DFT-PBEsol run on dolomite calcium magnesium carbonate finished: atomic volume = 10.6 Å3/atom; vs experimental value: volume 10.67 Å³/atom (297 K, diffraction)
optB88-vdW run on ZrIrSn (space group P-62c) finished: atomic volume = 19.4 Å3/atom; vs experimental value: ZrIrSn (P-62m): volume 18.88 Å³/atom (diffraction)
revPBE+D3 run on layered LiCoO2 (space group R-3m) finished: atomic volume = 7.9 Å3/atom; vs experimental value: volume 8.04 Å³/atom (298 K, diffraction)
HSEsol run on Fe2B2O5 (iron pyroborate) (space group P-1) finished: atomic volume = 9.8 Å3/atom
revPBE+D3 run on sulvanite-type copper niobium selenide finished: atomic volume = 20.9 Å3/atom
RPBE run on C15 NbCr2 (space group Fd-3m) finished: atomic volume = 14.2 Å3/atom; vs experimental value: volume 14.13 Å³/atom (diffraction)
optB88-vdW run on Ni2Mo3O8 (space group P63mc) finished: atomic volume = 11.0 Å3/atom
BLYP run on Sr2ZnSn2OS6 (space group P-421m) finished: atomic volume = 27.0 Å3/atom
B3LYP run on Rb2CuCl4 (rubidium tetrachlorocuprate) (space group Cmce) finished: atomic volume = 31.6 Å3/atom; vs experimental value: volume 28.70 Å³/atom (diffraction)
r2SCANh run on CdTe (cadmium telluride) finished: atomic volume = 35.2 Å3/atom; vs experimental value: volume 34.01 Å³/atom (diffraction)
r2SCAN+D3 run on bcc iron (space group Im-3m) finished: atomic volume = 11.6 Å3/atom; vs experimental value: volume 11.76 Å³/atom (298 K, diffraction)
revPBE+D3 run on Ni3TeO6 (nickel orthotellurate) (space group R3) (remark: D3 may have made this false) finished: atomic volume = 10.5 Å3/atom; vs experimental value: volume 10.37 Å³/atom (292 K, diffraction)
revPBE run on SrGa2O4 (strontium gallate) (space group P21/c) finished: atomic volume = 15.3 Å3/atom; vs experimental value: volume 14.42 Å³/atom (diffraction)
revPBE+D3 run on Ba3MgNb2O9 (barium magnesium niobate) (space group P-3m1) finished: atomic volume = 13.7 Å3/atom; vs experimental value: volume 13.64 Å³/atom (diffraction)
RPBE run on monoclinic WO2 (space group P21/c) finished: atomic volume = 11.5 Å3/atom; vs experimental value: volume 11.09 Å³/atom (diffraction)
r2SCAN+D3 run on GaMo4S8 (space group F-43m) finished: atomic volume = 17.7 Å3/atom; vs experimental value: volume 17.77 Å³/atom (diffraction)